{"formula": "Ga3Al3PAs5", "sg": "P1", "case": "neutral Al interstitial, pure-element reservoirs, 24-atom supercell", "xc": "r2SCAN", "remark": "doubtful", "formation enthalpy [eV]": 2.98}
{"formula": "BaMg6Al2", "sg": "P4/mmm", "xc": "r²SCAN-L", "DOS near EF (about ±0.4 eV) [states/eV per atom]": 0.409}
{"formula": "Rb2PdF3Cl", "sg": "Amm2", "case": "(110) surface, 8.9 Å film", "xc": "PET-MAD-S 1.6 (machine-learned potential)", "surface energy γ [J/m²]": 0.32}
{"formula": "Ti4In2C", "sg": "I41/amd", "xc": "BLYP", "DOS near EF (about ±0.4 eV) [states/eV per atom]": 0.823}
{"formula": "SrS3", "sg": "Aea2", "case": "(010) surface, 16.1 Å film", "xc": "v2-sregTM", "electron affinity χ [eV]": 3.63}
{"formula": "Hf2ZrC3", "sg": "P-3m1", "case": "neutral C-site vacancy (site 3 of 4), pure-element reservoirs, 36-atom supercell", "xc": "mBEEF", "remark": "doubtful: it includes the strain energy of another functional's geometry", "formation enthalpy [eV]": 0.99}
{"formula": "CuNbO3", "sg": "P-1", "measured": "CuNbO3 (C2/m): smallest direct gap = 2.09 eV (powder, diffuse reflectance)", "xc": "HISS", "calculated smallest valence-to-conduction band gap at the same k-point [eV]": 3.093, "mh* (harmonic average over directions) [m_e]": 1.683}
{"formula": "Ba4PtPdBr2", "sg": "P2/m", "case": "neutral Pd on the Br site (site 2 of 2), pure-element reservoirs, 32-atom supercell", "xc": "PET-OMAD-S (machine-learned potential)", "formation enthalpy [eV]": 3.07}
{"formula": "Ga3AlBAs5", "sg": "Cm", "case": "(010) surface, 7.7 Å film", "xc": "sX-LDA", "electron affinity χ [eV]": 4.31}
{"formula": "Au3In3Sn", "sg": "R-3", "case": "(11-20)-oriented surface, 8.2 Å thick film", "xc": "HSE06", "work function φ [eV]": 4.22}
{"formula": "TiPdNiSn", "sg": "F-43m", "case": "(110)-oriented surface, 11.0 Å thick film", "xc": "HSE06", "remark": "doubtful: it includes the strain energy of another functional's geometry", "surface energy γ [J/m²]": 1.55}
{"formula": "TaW3S2Se6", "sg": "P-6m2", "xc": "optB88-vdW", "elastic stiffness c33 [GPa]": 48.91, "elastic stiffness c44 [GPa]": 10.62, "Voigt-Reuss-Hill Poisson ratio ν_VRH": 0.248}
{"formula": "NiVO4", "sg": "C2/c", "case": "neutral O vacancy (3-fold site), 36-atom cell", "xc": "optB88-vdW+U", "net spin magnetisation per cell [Bohr magnetons]": 8, "highest spin magnetic moment among all atomic sites [Bohr magnetons]": 1.570}
{"formula": "CaMg4Au2", "sg": "P42/mnm", "case": "(001)-oriented surface, 8.9 Å thick film", "xc": "vdW-DF-cx", "work function φ [eV]": 3.07}
{"formula": "MnCo4", "sg": "I4/m", "case": "(110)-oriented surface, 11.6 Å thick film", "xc": "PBEsol", "remark": "doubtful", "surface energy γ [J/m²]": 3.30}
{"formula": "MgSc2Ir", "sg": "P4/mmm", "case": "(110) surface, 17.6 Å film", "xc": "r²SCAN+SOC", "calculated band gap [eV]": 0.00}
{"formula": "Zr2Sc16As6P9S3", "sg": "P1", "case": "far configuration", "xc": "HSE06", "DOS near EF (about ±0.4 eV) [states/eV per atom]": 0.223}
{"formula": "D88 Zr5Si3", "case": "Ru-on-Zr substitution (8-fold site), 5% Ru substitution", "xc": "HISS", "DOS near EF (about ±0.4 eV) [states/eV per atom]": 0.409}
{"formula": "Fe2Pt2PdNi3", "sg": "P4mm", "case": "neutral Ni-on-Pt antisite, 32-atom cell, from the pure elements", "xc": "GAM", "remark": "doubtful: it includes the strain energy of another functional's geometry", "formation enthalpy [eV]": -0.05}
{"formula": "Fe2PdNi", "sg": "I4/mmm", "case": "(100)-oriented surface, 5.4 Å thick film", "xc": "PBEsol", "DOS near EF (about ±0.2 eV) [states/eV per atom]": 0.947, "near-EF spin polarization [%]": -63.74, "highest spin magnetic moment among all atomic sites [Bohr magnetons]": 3.087}
{"formula": "Sc4Ag2ZnAl", "sg": "R-3m", "case": "neutral Ag on the Al site, pure-element reservoirs, 32-atom supercell", "xc": "HSE06", "remark": "doubtful: it includes the strain energy of another functional's geometry", "formation enthalpy [eV]": 0.41}
{"formula": "Pt2Cu5Ge", "sg": "Pbam", "case": "(100)-oriented surface, 7.9 Å thick film", "xc": "HSEsol", "DOS near EF (about ±0.2 eV) [states/eV per atom]": 0.201}
{"formula": "NbCoTe2", "sg": "P3m1", "case": "neutral Co-on-Nb antisite, 36-atom cell", "xc": "r2SCAN", "net spin magnetisation per cell [Bohr magnetons]": 4.001, "highest spin magnetic moment among all atomic sites [Bohr magnetons]": 2.107}
{"formula": "KCaBrI2", "sg": "P21/m", "case": "(010)-oriented surface, 9.2 Å thick film", "xc": "r²SCAN+D3(BJ)", "remark": "doubtful: it includes the strain energy of another functional's geometry", "surface energy γ [J/m²]": 0.27}